First-principles data

Calculations on monoclinic GeSSe (Cc) with LAK yield an electron band mass of 0.80 m₀.
With DD-r2SCANH, we obtain for rhombohedral ordered CaHg0.5Zn0.5S2 (R3m) a calculated direct gap Eg,dir of 2.543 eV.
Calculations on tetragonal silver tetrathiotungstate (I-42m) with rVV10 yield a mean atomic volume of 24.7 A^3/atom.
Calculations on Ta3ZrW2 (P4/mmm) (+3% uniaxial strain along [001]) with PET-OMAD-S (machine-learned potential) (remark: without LO-TO splitting) yield a highest optical phonon frequency at Γ of 179 cm^-1.
Calculations on rhombohedral KLiAg3NBr2 (R3m) with r2SCAN yield a formation energy from the elements of -0.37 eV per atom.
With LDA, we obtain for orthorhombic Cd2HgS2Te (Imm2) a softest optical mode frequency at q = 0 (negative if unstable) of 29.59 cm^-1.
With r2SCAN, we obtain for rhombohedral MgY2SiO6 (R-3) a softest optical mode frequency at q = 0 (negative if unstable) of 85.12 cm^-1.
Calculations on Ti2BTe (R-3m) with PBEsol yield a bulk resistivity × MFP, directional mean of 12.65 10⁻¹⁶ Ω m², a (ρλ)_ab of 9.372 10⁻¹⁶ Ω m², a c-axis resistivity scaling figure of merit (ρ0λ) of 42.06 10⁻¹⁶ Ω m², a ν (Hill average) of 0.246, an isotropic aggregate VP of 6.171 km/s and a vt (polycrystal) of 3.582 km/s.
With r2SCAN, we obtain for Fe3CoSn8 (P422) (remark: not the ground state) a formation energy from the elements of 0.14 eV per atom.
With PBEsol, we obtain for tetragonal Zn-Ti-Mo compound ZnTi2Mo (P4/mmm) (remark: doubtful) an intraband plasma frequency ωp (E ∥ c) of 4.203 eV.
Calculations on orthorhombic Ga5N4As (Imm2) with TASK yield a density of states N(E) averaged over approximately EF ± 0.2 eV of 0.030 states/eV per atom.
Calculations on CdIn2SiP4 (I-42m) with LDA yield a reciprocal of the direction-averaged inverse hole effective mass of 0.360 m₀ and a highest zone-center phonon frequency of the computed cell of 459.8 cm^-1.
Calculations on monoclinic Pb2CdSeSTe (Cm) with MACE-MPA-0 (machine-learned potential) yield a mean atomic volume of 28.7 A^3/atom.
Calculations on hexagonal zinc telluride (P6_3mc) with PBEsol yield a mean atomic volume of 27.9 A^3/atom. In the lab, ZnTe (P63mc) shows a volume of 27.59 Å³/atom (diffraction).
Calculations on BaYB2O6 (R-3) with SevenNet-0 (machine-learned potential) yield a mean atomic volume of 14.8 A^3/atom.
Calculations on rhombohedral copper trifluoride (R-3c) with WC yield a calculated band-gap energy of 0.00 eV.